Simulation summary

We ran r2SCAN+rVV10 on hexagonal Ba5(AsO4)3F [P63/m] and found that its formation enthalpy is -2.69 eV per atom. When Sc4GeTe3 [Cmmm] is calculated with DFT (r2SCAN), the surface energy of the most stable facet and termination is 0.49 J/m2 and the electron work function for the energetically most favorable surface orientation and termination is 3.52 eV. When the (111) surface of V6Ni16Si7 [Fm-3m] is calculated with DFT (r2SCAN), the ΔE_H2O* (r2SCAN) is -0.88 eV, the ΔE_NH3* (r2SCAN) is -1.22 eV and the E_ads(H2O) − E_ads(NH3) (r2SCAN) is 0.34 eV. We ran a search for hops corrected in HSE06 (with a learned potential, which alone relaxed some or all structures) on Mg4Nb2O9 [P-3c1] (ion: Cu, by: interstitial, directions: 1) and found that its HSE06-calculated migration energy Em of Cu_i along the easiest route is 1.43 eV. Measurements on BaAg2GeS4 (I-42m) find a volume of 23.36 Å³/atom (diffraction). When orthorhombic BaAg2GeS4 [I222] is calculated with DFT (r2SCAN), the volume per atom is 23.9 Å3/atom. We ran G0W0 with the Bethe-Salpeter equation (from r2SCAN) on LaAsO3 [P21/m] and found that its theoretical G0W0+BSE optical gap is 4.50 eV, its lowest direct excitonic transition energy from G₀W₀ and the Bethe–Salpeter equation is 4.51 eV and its theoretical excitonic binding energy entering the optical bandgap is 0.38 eV. We ran r2SCAN+rVV10 on a neutral Zn vacancy defect (VZn) in beta-NaFeO2-type ZnGeN2 (Zn-rich) and found that its E_form is 5.55 eV. When monoclinic YIn7Ga24O48 [Cm] is calculated with B3LYP, the formation enthalpy is -1.91 eV per atom. When the (310) surface of Sc6Te2Se [C2/m] is calculated with DFT (r2SCAN), the surface energy per unit area is 0.83 J/m2. When cubic HoZrAl4 [F-43m] is calculated with DFT (r2SCAN), the density is 5.40 g cm⁻³, the energy relative to competing phases is 20 meV per atom and the DOS at EF is 0.30 per eV per atom. We ran hybrid DFT (HSE06) on a neutral O vacancy defect (VO) in tetragonal LiAgO [I4/mmm] and found that its vacancy-induced change in total magnetic moment is 0.00 μ_B. We ran DFT (r2SCAN) on rhombohedral Sc3AlO6 [R-3] and found that its average sound velocity vm is 5.48 km/s, its highest acoustic velocity v_max over all propagation directions is 9.65 km/s, its minimum sound velocity over all directions is 4.45 km/s, its characteristic acoustic impedance of the polycrystalline material is 35.4 MRayl and its amorphous limit of the lattice thermal conductivity at 300 K from the Cahill model is 1.50 W m-1 K-1.